Calculations on ordered Pb₂AsS₃I₀.₅Cl₀.₅ [Pmn2₁, No. 31] with r2SCAN+rVV10 yield a computed direct band gap of 2.12 eV and a computed band gap with SOC of 1.70 eV.

Calculations on CsRb2BO3 [Pmmn] with HSE06 yield a computed direct band gap of 4.03 eV and a computed band gap with SOC of 3.98 eV.

Calculations on KHf2N3 [Cmcm] with r2SCAN yield a computed direct band gap of 1.17 eV and a computed band gap with SOC of 1.14 eV.

With r2SCAN+rVV10, we obtain for AgCeCsS₃ [Cmcm, No. 63] a computed direct band gap of 1.01 eV.

With HSE06, we obtain for UEuBr₆ [C2/c, No. 15] a computed direct band gap of 1.30 eV.

Calculations on silver orthophosphate [Pmn2₁, No. 31] with HSE06 yield a computed direct band gap of 2.40 eV and a computed band gap with SOC of 1.78 eV.

Calculations on LiBaGaF6 [P312] with HSE06 yield a computed direct band gap of 8.76 eV and a computed band gap with SOC of 8.66 eV.

With HSE06, we obtain for OsNaF₈ [P4/nmm, No. 129] a computed direct band gap of 2.85 eV.

Calculations on UHo₂O₆ [Immm, No. 71] with HSE06 (remark: 4f levels left out) yield a computed direct band gap of 3.16 eV, a computed band gap with SOC of 2.94 eV and a computed lowest direct energy gap with spin–orbit effects of 3.05 eV.

Calculations on Ba2CdAsP [Cmc21] with r2SCAN+rVV10 yield a computed direct band gap of 0.96 eV.

Calculations on NiFrBr₃ [P6₃/mmc, No. 194] with r2SCAN+U+rVV10 yield a computed direct band gap of 2.79 eV and a computed band gap with SOC of 2.64 eV.

Calculations on PtRbO₂ [Cmcm, No. 63] with HSE06 yield a computed direct band gap of 1.67 eV.

As measured, WSeS (P3m1) has an optical gap of 1.84 eV (film, 1 layer, photoluminescence band centre). As measured, WSeS (alloy, P63/mmc) has an optical gap of 1.77 eV (1 layer, micro-photoluminescence peak). With GW (G0W0@r2SCAN), we obtain for tungsten sulfoselenide [P6̄m2, No. 187] a computed direct band gap of 1.30 eV, a Z factor at the valence band edge of 0.76, a quasi-particle pole strength at the conduction band bottom of 0.76, a computed band gap with SOC of 1.05 eV and a computed lowest direct energy gap with spin–orbit effects of 1.05 eV.

With HSE06, we obtain for YCuS2 [P21/c] a computed direct band gap of 2.25 eV and a computed band gap with SOC of 2.25 eV.

Calculations on Ba2LaInTe5 [Cmc21] with HSE06 yield a computed direct band gap of 1.33 eV, a computed band gap with SOC of 1.09 eV and a computed lowest direct energy gap with spin–orbit effects of 1.09 eV.

Calculations on ZrFr₂I₆ [Fm3̄m, No. 225] with HSE06 yield a computed direct band gap of 2.67 eV, a computed band gap with SOC of 2.41 eV and a computed lowest direct energy gap with spin–orbit effects of 2.45 eV.